Computed values

Calculations on ordered Al0.5Ga0.5As [Cm] with PET-MAD-S 1.6 (machine-learned potential) yield an atomic volume of 23 Å3/atom. Calculations on Rb5PBr2 [P4/mmm] with PET-MAD-S 1.6+D3(BJ) (machine-learned potential) yield an atomic volume of 50 Å3/atom. With PET-OMat-S (machine-learned potential), we obtain for TaWMo2N4 [P3m1] (under uniaxial strain of +0.5% in the [0001] direction) an atomic volume of 10 Å3/atom. Calculations on wurtzite GaN [P63mc] with SCAN yield an atomic volume of 11 Å3/atom. In experiments on GaN (P63mc), the volume is 11.52 Å³/atom (diffraction). With PET-OMat-S (machine-learned potential), we obtain for Hf3Ag3Sn2 [P4mm] an atomic volume of 20 Å3/atom. Calculations on NiSi2 [Fm-3m] (under 3 GPa) with PBEsol yield an atomic volume of 13 Å3/atom. Experiment gives NiSi2 (Fm-3m) at ambient pressure a volume of 13.17 Å³/atom (diffraction). With r2SCAN+D3(BJ), we obtain for ordered Cs0.5K0.5GeBr3 [Pm] (under uniaxial strain of -3% in the [100] direction) an atomic volume of 35 Å3/atom. With PBEsol, we obtain for Li8PbO6 [R-3] (under uniaxial strain of +1.6% in the [0001] direction) an atomic volume of 9 Å3/atom. When unstrained Li8PbO6 (R-3) is measured, the volume is 9.24 Å³/atom (diffraction). With GFN1-xTB (tight binding), we obtain for Ga4Al3P7 [R3m] (ordered R3m structure with 43% unlike-atom pairs) an atomic volume of 22 Å3/atom. Calculations on Ba2PbHf3O9 [P4/mmm] (ε_biax = -1.5% in the (110) plane) with PET-OMat-S (machine-learned potential) yield an atomic volume of 14 Å3/atom. Calculations on ordered Mg0.5Zn0.5Se [R-3m] (under uniaxial strain of +1% in the [0001] direction) with PET-OMat-S (machine-learned potential) yield an atomic volume of 20 Å3/atom. With MACE-MPA-0 (machine-learned potential), we obtain for TiCo [R-3m] an atomic volume of 13 Å3/atom.